[GGA-PBEsol] KNaMg2Sn4O10F2 (C2/m): arithmetic mean of the Voigt and Reuss shear moduli = 18.04 GPa, Young's modulus E in the Hill approximation = 46.87 GPa, VRH Poisson's ratio = 0.299, longitudinal sound velocity vl (polycrystalline) = 3.910 km s⁻¹, transverse acoustic velocity vT in polycrystalline form = 2.095 km s⁻¹
[HSE] tetragonal Ni2HfB2 (I4/mmm, No. 139): electronic density of states near the Fermi level (within about 0.2 eV) = 0.357 states/eV per atom
[SevenNet-l3i5 (machine-learned potential)] trigonal MoHfSi2C4 (P3m1, No. 156): ΔHf = 0.04 eV/atom
[r²SCAN] triclinic W2CuYO8 (P-1, No. 2): calculated electronic band gap = 1.33 eV
[GGA-PBEsol] Si6C3Sn2Ge (Fmm2): average volume per atom = 17.7 Å3/atom
[HSE] rutile MgF2 (P42/mnm): calculated electronic band gap = 9.44 eV [experimental value: band gap 12.4 eV (reflectance)]
[r²SCAN] monoclinic Ti2LaKO6 (C2/m, No. 12), uniaxial strain ∥ [010]: +2%, transverse dimensions constant: lowest ω_opt(Γ) (< 0 if imaginary) = 31.25 1/cm, orientationally averaged electronic relative permittivity εr,∞ = 3.469, static refractive index n(0) averaged over directions = 1.863
[GW (G0W0@r2SCAN)] monoclinic ScSeF (C2/m, No. 12), +2.25% biaxial strain in (001), no Poisson relaxation: calculated electronic band gap = 3.37 eV
[r²SCAN] Mg2ScPt3 (P4/mmm): ΔHf = -1.06 eV/atom
[r²SCAN] monoclinic ordered ZnSiSb0.5As1.5 (C2, No. 5) (remark: doubtful): εs = 13.6
[PET-MAD-S 1.6 (machine-learned potential)] tetragonal ordered Sc0.2In0.8N (I4/m, No. 87): incompressibility = 178 GPa
[GGA-PBEsol] NaAuPbTe2 (P2/c): ΔHf = -0.40 eV/atom
[HSE06+BSE] AlN, uniaxial strain ∥ [0001]: +2%, transverse dimensions constant: refractive index at 589 nm including excitonic effects = 2.242 [experimental value: unstrained AlN (P63mc): refractive index 2.1]
[optB86b-vdW] MoVS2Se2 (P3m1), at 1 GPa: electronic density of states near the Fermi level (within about 0.2 eV) = 0.323 states/eV per atom, spin polarization P close to the Fermi level = -35.61 %, highest spin magnetic moment among all atomic sites = 0.705 Bohr magnetons
[r²SCAN] rhombohedral ScK2RbCl6 (R-3, No. 148) (remark: doubtful): hole eff. mass (directional harmonic avg.) = 7.469 m_e
[r²SCAN] KSeO2F (P21/m), +1.6% uniaxial strain along [100], other dimensions held (remark: without LO-TO splitting): highest Γ-point phonon frequency = 907 1/cm
[r²SCAN] CrB-type VB (Cmcm) (remark: without LO-TO splitting): highest Γ-point phonon frequency = 790 1/cm
[LDA] cubic Al2IrPt (Fm-3m, No. 225): ΔHf = -0.88 eV/atom
[GGA-PBEsol] monoclinic ordered SrTa0.5Nb0.5F7 (Pm, No. 6), -1.5% isotropic strain within the (001) plane: average volume per atom = 12.9 Å3/atom
[PET-MAD-S 1.6 (machine-learned potential)] monoclinic VTi3Zr4As4 (C2/m, No. 12): incompressibility = 122 GPa
[MACE-MPA-0 (machine-learned potential)] orthorhombic PdPtMgGe (Pmmm, No. 47): arithmetic mean of the Voigt and Reuss shear moduli = 31.25 GPa, Young's modulus E in the Hill approximation = 85.97 GPa, VRH Poisson's ratio = 0.376, longitudinal sound velocity vl (polycrystalline) = 3.835 km s⁻¹, transverse acoustic velocity vT in polycrystalline form = 1.712 km s⁻¹, Debye temperature from elastic constants = 230.6 K
[HSE06+D3] HfZrS4 (P2/m), -3% uniaxial strain along [010], other dimensions held: calculated lowest direct band-gap energy E_dir = 1.509 eV, energy relative to the unstrained structure = 10.00 meV/atom, uniaxial stress (tension positive) = -4.601 GPa
[PET-MAD-S 1.6+D3(BJ) (machine-learned potential)] rhombohedral ZrSi5N8 (R-3m, No. 166): arithmetic mean of the Voigt and Reuss shear moduli = 201.1 GPa, Young's modulus E in the Hill approximation = 481.4 GPa, elastic tensor component C11 = 556.1 GPa, elastic tensor component C12 = 132.8 GPa, elastic tensor component C13 = 111.1 GPa, elastic tensor component C33 = 558.9 GPa
[LDA] Ti4AlGeN2 (P-6m2): electronic density of states near the Fermi level (within about 0.2 eV) = 0.438 states/eV per atom
[PET-OMat-S (machine-learned potential)] tetragonal Al5Ag3 (P4mm, No. 99): arithmetic mean of the Voigt and Reuss shear moduli = 22.31 GPa, Young's modulus E in the Hill approximation = 61.45 GPa, elastic tensor component C11 = 119.2 GPa, elastic tensor component C12 = 63.48 GPa, elastic tensor component C13 = 67.95 GPa, elastic tensor component C33 = 114.1 GPa
[SCAN+rVV10] tetragonal ZnMnSe2 (P-4m2, No. 115) (remark: not the ground state): net magnetic moment μ = 1.25 μB/atom
[HSE06+BSE] hexagonal MgCsI3 (P63/mmc, No. 194): binding energy Eb of the lowest-energy direct exciton = 0.795 eV, refractive index at 589 nm including excitonic effects = 2.128
[r2SCAN+SOC] trigonal Al2TaHf3C2 (P3m1, No. 156): ΔHf = -0.76 eV/atom
[rSCAN] hexagonal Ru2Nb (P63/mmc, No. 194), fixed MoRu2 cell: electronic density of states near the Fermi level (within about 0.2 eV) = 0.943 states/eV per atom
[r²SCAN] tetragonal ordered Au4Sn0.5Si0.5 (P-42m, No. 111): average volume per atom = 19.7 Å3/atom
[HSE12s] L12 Ir3Ti: electronic density of states near the Fermi level (within about 0.4 eV) = 0.536 states/eV per atom
[r²SCAN] trigonal AgYSeS (P3m1, No. 156): unit-cell edge length a = 4.104 Å, unit-cell edge length c = 20.40 Å, crystal density = 5.154 g cm⁻³, average nearest-neighbor distance ⟨dNN⟩ = 2.634 Å, distance from selenium to the closest atom in its first coordination shell = 2.567 Å, d_max from Se to its first coordination shell = 2.902 Å